First-principles data

| Formula | Space group | System | Functional | Remark | Result | lab value |
|---|---|---|---|---|---|---|
| chalcopyrite copper aluminum disulfide | - | (110) facet, film thickness 5.7 Å | DFT (PBEsol) | doubtful: it includes the strain energy of another functional's geometry | surface energy 0.6 J/m2 | - |
| orthorhombic PZT 50/50 (Pb2ZrTiO6) | Pmm2 | - | DFT (PBE) | - | mean electronic relative permittivity 6.145; long-wavelength refractive index (mean over directions) 2.479 | PbZr0.5Ti0.5O3 (alloy, P4mm): refractive index = 2.54 (film, ellipsometry at 633 nm); PbZr0.5Ti0.5O3 (perovskite, P4mm): electronic permittivity = 5.64 (film, spectroscopic ellipsometry) |
| orthorhombic MoNb | Cmmm | (010) facet, film thickness 13.8 Å | WC | - | density of states within about 0.2 eV of the Fermi level 0.802 states/eV per atom | - |
| Hf2Zr4CN5 | C2/m | - | r2SCAN meta-GGA | - | volume 12 Å³/atom | - |